DFT results

Within transition-state theory on r²SCAN+rVV10, bis(ethylbenzene)molybdenum adsorbed on a full inhibitor layer of pyridine (bound by pyridine → C5H4N* + ½ H2; 4.7 per nm²) on bare W(110) (1.48 nm² cell, gas at 10 Pa) (remark: not checked against measurements; a structure isn't fully relaxed; with estimated vibrations) is found to have a common logarithm of the fraction of sites occupied by the intact molecule at equilibrium at 250 °C, disregarding reactions of -7.9.

the reactant complex of the gas-phase reaction Al(CH3)3 + Si(O)(OSiH3)3 → Al(CH2)(CH3)2 + Si(OH)(OSiH3)3 (doublet; second reactant: a molecular model of a non-bridging oxygen, which is an Si-O radical; surface modeled: silica) was studied in ωB97M-V//ωB97X-D3(BJ) (remark: not checked against measurements), where its enthalpy relative to the separated reactants at 298 K equals -276.1 kJ mol⁻¹.

Within DFT (r2SCAN), In on Al's site in NiAl in Pm-3m is found to have a Bader charge on In of 0.19 e, an In magnetic moment of 0.0 μB, a relaxation volume of 7.3 Å^3, a shortest indium-nickel distance of 2.58 Å and a shortest indium-aluminum distance of 2.89 Å.

Br_ads on C54-TiSi₂(111) with Si termination and a preadsorbed Si areal density of 8.8 nm⁻² (periodic surface cell of 1.36 square nanometres) was studied in rev-vdW-DF2 (remark: this method missed its lab check on clean surfaces), where its E_ads (negative if bound) equals -2.75 eV and its change in adsorbate binding energy from the clean surface (positive = weakened, negative = strengthened) equals 0.11 eV.

Within DFT (r2SCAN), wurtzite Al0.67Sc0.33N with Y on 4.17% of the cation sites (stress-free, one quasi-random Al30Sc16Y2N48 cell, single domain) (remark: not checked against measurements) is found to have a piezoelectric stress coefficient e33 of 2.51 C m⁻², a piezoelectric stress coefficient e31 of -0.72 C m⁻², a piezoelectric stress coefficient e15 of -0.24 C m⁻² and a substrate-clamped piezoelectric coefficient (e31,f) of -2.36 C m⁻².

CHCHCHCHCCH dissociation into CHCHCH and CHCCH on the Si-terminated (011) surface of PtSi (lattice axes b < a < c) was studied in optB88-vdW//rev-vdW-DF2 (remark: the same calculation in rev-vdW-DF2 missed its lab check), where its energy barrier for the surface reaction from the adsorbed initial state equals 1.49 eV.

Within scalar-relativistic MP2, an isolated pair of neutral Mg and P atoms (lowest electronic state found, head-on collision, by centre-of-mass energy) (remark: not checked against measurements; less sure, as one determinant describes the pair poorly) is found to have a distance of closest approach r0 at E = 1 eV of 1.976 Å.

Within LC-ωPBE-D3(BJ)/SMD//B3LYP-D4 with no outer waters, the formation of [Hg(C₂H₃N₃)(H₂O)₅]²⁺ from [Hg(H₂O)₆]²⁺ and C₂H₃N₃ in aqueous solution with release of H₂O (ligand, in any protonation state: 1,2,4-triazole) (remark: the same calculation in ωB97M-V/SMD missed its lab check; the method's mean absolute error on like measurements is 8.8 log units) is found to have a log K for binding at 25 °C of 4.5.

the Ag_Ta defect 1.2 Å beneath the Si-terminated (101̄2) surface of TaSi₂ (Ag moves off-site on relaxation) was studied in RPBE on rescaled rev-vdW-DF2 geometries (remark: the same calculation in rev-vdW-DF2 missed its lab check on pure metals), where its E_sub (Ag replacing Ta, solid Ag and Ta as references) equals 1.79 eV and its segregation energy ΔE_seg referenced to a like site 4.2 Å beneath the surface (negative values favour this site) equals -1.91 eV.

Bis(ethylcyclopentadienyl)ruthenium adsorbed on a full inhibitor layer of bis(dimethylamino)dimethylsilane (bound by SiMe2(NMe2)2 + H* → SiC4H12N* + C2H7N; 0.7 per nm²) on methylated a-SiO₂ slab modeling SiOCH, bearing 2.8 Si-CH₃ groups and 1.4 OH groups per nm² (1.45 nm² periodic slab model) was studied in r²SCAN+rVV10 (remark: one patch of a glass that a learned potential made; the slab may have a lower form), where its shortest adsorbate–surface H–O distance (H of the adsorbate, O of the surface) equals 2.52 Å, its h(Ru) of the precursor above the uppermost heavy atom of the unperturbed layer equals 0.2 Å and its net Bader charge of the adsorbed molecule equals 0.01 e.

A Cl atom (bonded to Ir of the surface) of reacted Si2Cl6 (split into Cl2Si (on Ir and O), Cl3OSi (with O from the slab, on Ir) and Cl (on Ir)) on Ir(111), with a quarter layer of O in fcc hollows (2×2) (coverage 0.98 per nm²) was studied in RPBE ΔSCF on r²SCAN+rVV10 geometries (remark: its lab check passed, but had no case like this; other products may be lower), where its EB(Cl 2p3/2) (EF = 0, calibrated to one experimental line) equals 197.08 eV.

The reaction Ge-H* + AlMe3 → Ge-AlMe2* + CH4 (ligand exchange on a hydrogen-ended surface) on Ge(100)-(2×1), with one H on each dimer atom (1.28 nm² cell) was studied in transition-state theory on ωB97M-V//r²SCAN+rVV10 (remark: not checked against measurements), where its base-10 logarithm of the rate constant (s⁻¹) at 300 °C, with the adsorbed state as the initial state equals 3.1 and its base-10 logarithm of the rate constant (s⁻¹) at 400 °C, with the adsorbed state as the initial state equals 4.6.

Within scalar-relativistic ωB97M-V, an isolated pair of neutral P and Hg atoms (lowest electronic state found, head-on collision, by centre-of-mass energy) (remark: not checked against measurements) is found to have a distance of closest approach r0 at E = 1 eV of 2.081 Å, a distance of closest approach r0 at E = 3 eV of 1.851 Å, a distance of closest approach r0 at E = 10 eV of 1.599 Å, a distance of closest approach r0 at E = 30 eV of 1.347 Å, a distance of closest approach r0 at E = 100 eV of 1.070 Å and a distance of closest approach r0 at E = 300 eV of 0.836 Å.

The reaction O-H* + HfCp2Me2 → O-Hf(C5H5)2Me* + CH4 (first ligand exchange) on hydroxylated monoclinic HfO₂(1̄11) surface with terminal and bridging OH densities of 2.3 and 2.3 nm⁻², respectively (1.31 nm² simulation cell) was studied in rev-vdW-DF2//r²SCAN+rVV10 (remark: not checked against measurements), where its E_ads of the unreacted molecule (negative = bound) equals -0.91 eV, its reaction energy after desorption of the gaseous product, relative to the separated reactants equals -2.33 eV, its reaction energy ΔE, separated reactants → separated products, at the most favorable site found equals -2.47 eV, its product-complex energy relative to the separated reactants (products adsorbed, not yet desorbed) equals -2.61 eV and its energy required to desorb the gaseous product equals 0.28 eV.

Within hybrid DFT (HSE06), substitutional Cr on the Te site in freestanding 2H-MoTe₂ monolayer (remark: may be a broken-symmetry spin state; such sites, shapes and spins missed their lab check) is found to have a total magnetic moment (spin only) in charge state 0 of 4 μB and a total magnetic moment (spin only) in charge state -1 of 3 μB.

An O atom (bonded to 1 Ga and 2 Zn; 3.12 Å from the defect) at interstitial H (charge -1; as H on metal; nearest metals Ga at 1.6 Å, Zn at 1.9 Å, Zn at 2.6 Å, Ga at 2.7 Å and Ga at 3.1 Å) in amorphous phase of In-Ga-Zn-O with 1:3:6 cation stoichiometry was studied in HSE06 on r²SCAN geometries (remark: such values missed their lab check; a learned potential made the glass; usually not the lowest form at this charge), where its electric quadrupole coupling constant C_Q of the O-17 nucleus equals 5.36 MHz.

In the lab, Co (hcp, P63/mmc) shows a work function of 5.1 eV ((0001) face, 300 K, photoemission). A (0001)-oriented surface of Co in P6₃/mmc (without surface reconstruction) was studied in RPBE on rescaled PBEsol geometries (remark: not checked against measurements), where its vacuum work function equals 4.73 eV.

the gas-phase dissociative electron attachment e⁻ + MoCp(OMe) → Mo(OMe) + Cp⁻ was studied in ωB97M-V//ωB97X-D3(BJ) (remark: not checked against measurements), where its thermodynamic threshold energy at 0 K equals 2.42 eV.

Within DFT-LDA, a SrTiO₃-based perovskite alloy with 1 Zn on the Ti sublattice and 2 La on the Sr sublattice per 8 formula units (most favorable arrangement found, cell and ions relaxed, space group P1, referred to pseudo-cubic axes a ≤ b ≤ c) (remark: not checked against measurements; the cell is polar, so this may be a frozen ferroelectric's response; omits the quantum motion that keeps real SrTiO3 non-polar; includes local shifts around the defects) is found to have an ionic polarisation (point-charge model, formal valences) of 8.7 μC cm⁻².

the formation of RhH(OH)Cl(PF₃) from RhCl(PF₃) and H₂O by gas-phase oxidative addition was studied in transition-state theory with Eckart tunneling on ωB97M-V//ωB97X-D3(BJ) (remark: this method missed its lab check on rates; needs a change of spin, so may be far slower; may be far slower at low pressure), where its decadic logarithm of the infinite-pressure rate coefficient in cm³ s⁻¹ molecule⁻¹ for the singlet route at 100 °C equals -19.0, its decadic logarithm of the infinite-pressure rate coefficient in cm³ s⁻¹ molecule⁻¹ for the singlet route at 200 °C equals -17.9, its decadic logarithm of the infinite-pressure rate coefficient in cm³ s⁻¹ molecule⁻¹ for the singlet route at 300 °C equals -17.1 and its decadic logarithm of the infinite-pressure rate coefficient in cm³ s⁻¹ molecule⁻¹ for the singlet route at 400 °C equals -16.5.

Within LAK on r²SCAN geometries, a Ga atom (bonded to 4 O; 3.73 Å from the defect) at interstitial H (charge -1; as H on metal; nearest metals Zn at 1.7 Å, Zn at 1.7 Å, Ga at 2.8 Å, Ga at 3.0 Å and Ga at 3.4 Å) in amorphous In-Ga-Zn oxide (In:Ga:Zn = 1:3:2) (remark: such values missed their lab check; a learned potential made the glass; usually not the lowest form at this charge) is found to have a C_Q(⁷¹Ga) of 15.7 MHz.

gaseous PdF3 (name: palladium trifluoride) was studied in binary-encounter-Bethe (BEB) theory on Hartree-Fock orbitals with an ωB97M-V threshold (remark: not checked against measurements; its ionization threshold is unsure; Hartree-Fock's electronic state may differ from DFT's), where its total electron-impact ionization cross section at 15 eV equals 0.0493 Å², its total electron-impact ionization cross section at 20 eV equals 0.737 Å², its total electron-impact ionization cross section at 30 eV equals 2.80 Å², its total electron-impact ionization cross section at 50 eV equals 5.14 Å², its total electron-impact ionization cross section at 70 eV equals 6.17 Å² and its total electron-impact ionization cross section at 100 eV equals 6.73 Å².

An O atom (bonded to 3 In; 3.62 Å from the defect) at interstitial H (charge -1; as H on metal; nearest metals In at 1.9 Å, In at 2.1 Å, Ga at 3.1 Å, Ga at 3.1 Å and Zn at 3.4 Å) in low-density a-InGaZnO₄ (ρ = 5.24 g/cm³) was studied in LAK on r²SCAN geometries (remark: such values missed their lab check; a learned potential made the glass; usually not the lowest form at this charge), where its electric quadrupole coupling constant C_Q of the O-17 nucleus equals 4.73 MHz.

Within RPBE ΔSCF on r²SCAN+rVV10 geometries, a surface O atom (bonded to 3 Ru, and to Mo of the adsorbate; level with the adsorbate-free surface's top heavy atom) beside intact adsorbed MoOCl4 on Ru(0001), with a quarter layer of O in hcp hollows (2×2) (coverage 0.99 per nm²) (remark: its lab check passed, but had no case like this; at best metastable, as a reacted form is lower) is found to have an EB(O 1s) (EF = 0, calibrated to one experimental line) of 530.97 eV.